When La₂ZnSiO₆ (space group P4/mmm) is calculated with PET-OMat-S (machine-learned potential), the volume per atom is 11.5 A^3/atom.
When Sc₂GaN₃ (space group C2/m) is calculated with PET-OMAD-S (machine-learned potential), the volume per atom is 10.6 A^3/atom.
We ran PBEsol on ordered Ge₀.₅Si₀.₅O₂ (space group Cmmm) (-2% strain applied along the [001] axis) and found that its lowest ω_opt(Γ) (< 0 if imaginary) is 167.3 cm^-1.
When rock-salt GeSe (space group Fm-3m) (at 6 GPa) is calculated with MACE-MPA-0 (machine-learned potential), the volume per atom is 20.9 A^3/atom. Experiment gives GeSe (Pnma) at ambient pressure a volume of 22.91 Å³/atom (diffraction).
We ran PBEsol on a 2D slab of NbSSe (under an in-plane biaxial strain of +3%) and found that its DOS within ~0.2 eV of E_F is 0.965 states/eV per atom, its E_strain is 22.89 meV/atom and its mean in-plane stress (σ_xx + σ_yy)/2 (negative in compression) is 3.680 N/m.
When GeSc₂Te₄ (space group Cmme) is calculated with PBE (remark: doubtful: it includes the strain energy of another functional's geometry), the relative energy vs. I4̄m2 ordering is 8.143 meV/atom.
When VAsBr (space group P3m1) is calculated with LDA, the DOS within ~0.2 eV of E_F is 1.024 states/eV per atom, the average electron speed at the Fermi level is 2.281 10⁵ m/s and the maximum local spin moment is 0.000 μ_B.
When PbSnSbCl (space group Amm2) is calculated with PET-OMAD-S (machine-learned potential), the enthalpy of formation is -0.24 eV/atom.
We ran PET-MAD-S 1.6 (machine-learned potential) on tantalum(V) oxide (space group Cmmm) and found that its volume per atom is 13.8 A^3/atom. In experiments on Ta2O5 (Pmmm), the volume is 12.73 Å³/atom (diffraction).
We ran r2SCAN on tetragonal CaTiO3 (space group I4/mcm) (-1% uniaxial strain along [110]) and found that its ⟨ε_⊥⟩ is 0.199 %.
When Y₄GaSb (space group R3̄m) is calculated with PET-MAD-S 1.6 (machine-learned potential), the elastic modulus C44 is 15.37 GPa.
When Ti2Pt2SiGe (space group P-4m2) (-3.6% uniaxial strain along [100]) is calculated with GW (G0W0@PBEsol), the computed minimum vertical band gap is 1.050 eV.
When NaMgHI₂ (space group P2/m) is calculated with PBEsol, the enthalpy of formation is -0.89 eV/atom.
When WC-type niobium mononitride is calculated with PBEsol, the bulk elastic modulus is 338 GPa. Measurements on NbN (hexagonal epsilon-NbN, P63/mmc) find a bulk modulus of 373.3 GPa (ceramic, 300 K, ultrasonic interferometry).
When orthorhombic indium(II) sulfide is calculated with PBEsol, the volume per atom is 23.1 A^3/atom. In the lab, it shows a volume of 23.29 Å³/atom (diffraction).
When ordered Mg₀.₅Zn₀.₅O (space group R3̄m) is calculated with PBE, the computed electronic band gap is 2.95 eV. In experiments on Mg0.5Zn0.5O (alloy, P63mc), the band gap is 4.5 eV (film).
When CuIn₂Te₄ (space group I4̄) (-1% (100) biaxial strain) is calculated with MACE-MPA-0 (machine-learned potential), the E_strain is 0.502 meV/atom and the mean in-plane stress σ_∥ (positive = tensile) is -0.239 GPa.
When α-KHF2 (space group I4/mcm) (-1.5% uniaxial strain along [100]) is calculated with PBE, the E_strain is 0.500 meV/atom and the stress along the uniaxial loading direction (positive for tension) is -0.528 GPa.
When copper zinc tin selenide (space group I4̄2m) (+1.6% biaxial strain parallel to (001), zero out-of-plane strain) is calculated with PET-MAD-S 1.6 (machine-learned potential), the E_strain is 4.639 meV/atom and the mean in-plane stress σ_∥ (positive = tensile) is 1.938 GPa.
When Co₃Cu₃Cd₂N₂ (space group P4̄m2) (+1.6% (001) biaxial strain) is calculated with PBE, the magnetic moment per atom is 0.22 μB per atom.
We ran r2SCAN on hcp aluminium (space group P6₃/mmc) and found that its volume per atom is 16.0 A^3/atom. Experiment gives Al (Fm-3m) a volume of 16.60 Å³/atom (diffraction).
When PbSiGe₂ (space group P4̄m2) is calculated with PET-OMat-S (machine-learned potential) (remark: without LO-TO splitting), the highest-frequency Γ mode without LO–TO splitting is 331 cm^-1.
When In2Os2O7 (space group Fd-3m) (on the lattice of Bi2Os2O7) is calculated with HSE06, the magnetic moment per atom is 0.36 μB per atom.
We ran PBE0 on SnTi₂O₆ (space group C222) (in the GeTi₂O₆ lattice) and found that its computed electronic band gap is 6.12 eV.
When CdZnTe2 (space group P3m1) is calculated with PET-OMat-S (machine-learned potential) (remark: without LO-TO splitting), the highest-frequency Γ mode without LO–TO splitting is 164 cm^-1.
We ran PBE on PbZnSTe (space group Pmmn) and found that its volume per atom is 26.4 A^3/atom.
When Pd₂Ge (space group P6₃/mmc) (external pressure of 4.5 GPa) is calculated with PBEsol, the volume per atom is 14.3 A^3/atom.
We ran LDA on ordered Si₀.₅Sn₀.₅ (space group R3̄m) and found that its volume per atom is 26.2 A^3/atom.
We ran PBE+D3(BJ) on In₂GaNAs₂ (space group P3m1) and found that its DOS within ~0.2 eV of E_F is 0.106 states/eV per atom.
When Ga₂AlAs₃ (space group P3m1) (+3% (0001) biaxial strain) is calculated with PBEsol, the computed electronic band gap is 0.16 eV.
When Na₃AlCSe (space group Ima2) is calculated with PBEsol, the enthalpy of formation is -0.15 eV/atom.
When In₆WO₁₂ (space group R3̄) (+1.5% (0001) biaxial strain) is calculated with PBEsol, the CBM effective mass is 0.24 m0.